DFT results

- hexagonal Al2SeS in P-6m2, #187: PET-OMat-S+D3(BJ) (machine-learned potential) (remark: without LO-TO splitting) highest phonon wavenumber at q = 0 (without LO–TO splitting) 476 1/cm
- wurtzite HgTe in P63mc, on the lattice of CdTe: PET-OMAD-S (machine-learned potential) elastic stiffness coefficient c44 9.18 GPa, VRH Poisson's ratio 0.384, polycrystalline longitudinal sound velocity 2.632 km s⁻¹, speed of sound (shear waves, polycrystal) 1.141 km s⁻¹, θD^el 118.2 K; vs experiment: unstrained HgTe (F-43m): Poisson's ratio 0.344 (isotropic average of measured elastic constants), longitudinal speed of sound 2.76 km/s (298 K), Debye temperature 138 K
- rhombohedral Sn2Pb3CGe4 in R3m, #160: DFT (PBEsol) near-Fermi-level density of states (DOS, window half-width ≈ 0.2 eV) 0.184 states/eV per atom
- Sc3InAl2N6 in C2: PET-OMat-S (machine-learned potential) compression modulus 201 GPa